First-principles data

We ran r2SCAN+rVV10 on CdI2-type hafnium disulphide and found that its r2SCAN phonon thermal conductivity in the a direction at 300 K from Boltzmann transport theory is 18.95 W/(m·K), its lattice thermal conductivity along the b axis at 300 K (BTE, r2SCAN) is 18.95 W/(m·K), its lattice thermal conductivity along [001] at 300 K obtained by solving the BTE with r2SCAN force constants is 2.96 W/(m·K), its mean free path above which phonons carry half of the heat at 300 K (Boltzmann transport, r²SCAN) is 90.7 nm, its mean κ_lat at 300 K with no phonon–isotope scattering (r2SCAN phonon BTE) is 13.71 W/(m·K) and its four-phonon scattering rate of heat-carrying phonons normalized to their total rate at 300 K (Boltzmann equation, r2SCAN functional) is 6.1 %.
When orthorhombic Ba4Bi3O11 (Amm2, no. 38) is calculated with DFT-r2SCAN, the density ρ is 6.80 g/cc, the energy relative to competing phases is 78 meV per atom, the energy of cohesion is 4.50 eV atom⁻¹ and the electronic density of states at the Fermi level N(EF) is 0.15 per eV per atom.
We ran DFT-r2SCAN on EuGe2-type barium silicide and found that its volume is 25.7 Å³/atom. In experiments on it, the volume is 25.20 Å³/atom (diffraction).
We ran DFT-PBEsol on orthorhombic Y4AsTe3 (Cmmm, no. 65) and found that its volume is 27.1 Å³/atom.
We ran r2SCANh on orthorhombic W2Sb2O9 (Pbcn, no. 60) and found that its magnetic moment is 0.00 μB/atom.
We ran DFT-r2SCAN on orthorhombic MnCoB2 (Pmc21, no. 26) and found that its largest site-resolved magnetic moment is 2.19 Bohr magnetons, its spontaneous magnetization is 0.84 T, its Fermi-level spin polarization magnitude is 49 % and its E(lowest non-FM order) − E(FM) is 48 meV per magnetic atom. In the lab, Co0.5Mn0.5B (alloy, Pnma) shows a saturation moment per atom of 0.4245 μB (VSM).
We ran DFT-HSE06 on Cu2MgSiSe2S2 (C2) and found that its calculated Eg (direct) is 2.49 eV.
When tetragonal Zr2Ir (I4/mcm, no. 140) is calculated with DFT-r2SCAN, the calculated VBM–CBM gap is 0.00 eV. Experiment gives it a band gap of 0 eV (a metal, no gap).
When orthorhombic PdSe2 (Pbca) is calculated with DFT-r2SCAN, the heat of formation is -0.33 eV atom⁻¹.
When Rh2MoO6 (P42/mnm) is calculated with DFT-r2SCAN, the hyperbolic bandwidth is 0.00 eV, the chroma √(a*² + b*²) is 14, the L* is 70, the a* (redness/greenness) is 5, the colour coordinate b* is 13 and the flat-surface absorptance averaged over the solar spectrum is 60 %.
We ran DFT-HSE06 on monoclinic zirconium trisulphide (ZrS3) (P21/m, no. 11) and found that its calculated VBM–CBM gap is 1.94 eV. Measurements on ZrS3 (P21/m) find an optical gap of 2.2 eV (ZrSe3 type, optical absorption).
When monoclinic Li2Sn2S3 (C2/m, no. 12) is calculated with DFT-r2SCAN, the calculated VBM–CBM gap is 1.55 eV.
When the (11-20) surface of rhombohedral BaTiO3 (R3m) is calculated with DFT-r2SCAN, the surface energy γ is 1.16 J m-2.
We ran DFT-r2SCAN on hexagonal HgTi3N2 (P63/mmc, no. 194) and found that its magnetic moment is 0.00 μB/atom.
When orthorhombic Ba2YCu2CoO7 (Ima2, no. 46) (wavelength: 633, thickness: 10) is calculated with r2SCAN, for the best-conducting or the mean polarisation (remark: above a zero of ε1 at 0.37 eV that is too damped to count), the lowest plasmon energy ħω_p (highest-conductivity or averaged polarization) is 19.17 eV.
When GePN3 (P21) is calculated with DFT-r2SCAN, the magnetic moment is 0.00 μB/atom.
We ran DFT-r2SCAN on the (11-21) surface of CaMn2As2 (P-3m1) and found that its surface energy γ is 1.19 J m-2.
We ran G₀W₀@r2SCAN, with spin-orbit coupling where it matters, averaged at 300 K, over all directions on monoclinic potassium tetratitanate (K2Ti4O9) (C2/m, no. 12) and found that its G0W0 avg. electron mass m* is 2.97 mₑ.
We ran DFT-r2SCAN on defect chalcopyrite zinc gallium sulfide(102) and found that its surface energy γ is 0.66 J m-2.
We ran DFT-r2SCAN on BeAu2SiTe4 (I-4) and found that its λ (r2SCAN, 0.1 holes/atom) is 0.64, its logarithmic average phonon frequency ω_log at 0.1 holes per atom in r2SCAN is 6.6 meV, its anisotropic Tc at a doping of 0.1 holes per atom (r2SCAN) is 1.9 K and its SC transition temperature (r2SCAN, hole-doped, 0.1 h⁺/atom) is 1.7 K.
We ran HSE06+D3 on ilmenite-type lithium metaarsenate and found that its heat of formation is -1.71 eV atom⁻¹.
We ran r2SCAN+rVV10 on orthorhombic Sr2SnSe4 (Ama2, no. 40) and found that its heat of formation is -1.54 eV atom⁻¹.
We ran DFT-r2SCAN on monoclinic Na2MgGeO4(032) (Pc, no. 7) (remark: may be polar) and found that its surface energy γ is 0.93 J m-2.
When tetragonal Ag2AlBSe4 (I-4, no. 82) is calculated with r2SCAN+rVV10, the density ρ is 5.48 g/cc, the energy relative to competing phases is 33 meV per atom and the energy of cohesion is 3.80 eV atom⁻¹.
When hexagonal LaHg2 (P6/mmm, no. 191) is calculated with DFT-r2SCAN, the density ρ is 11.28 g/cc, the energy relative to competing phases is -20 meV per atom and the electronic density of states at the Fermi level N(EF) is 0.69 per eV per atom.
When SrSc2O4 (Pnma) is calculated with DFT-r2SCAN, the max. principal κL (300 K, BTE, r2SCAN) is 11.10 W/(m·K).
We ran DFT-r2SCAN on orthorhombic VCoP(210) (Pnma, no. 62) and found that its WF is 4.51 eV.
We ran evGW0 on cubic magnesium thioindate (MgIn2S4) (Fd-3m, no. 227) and found that its calculated VBM–CBM gap is 3.25 eV.
We ran r2SCAN with spin-orbit coupling on orthorhombic ScHfSi2 (Amm2, no. 38) and found that its Fermi-surface-averaged spin splitting in r²SCAN is 56 meV.
When tetragonal La2Te (I4/mmm, no. 139) is calculated with DFT-PBEsol, the shear modulus μ is 26 GPa and the Young modulus is 69 GPa.
When the (301) surface of HfTcB2 (Pnma) is calculated with DFT-r2SCAN, the surface energy γ is 3.01 J m-2.
When hexagonal MnCu4In(11-23) (P63mc, no. 186) is calculated with DFT-r2SCAN, the surface energy γ is 1.57 J m-2.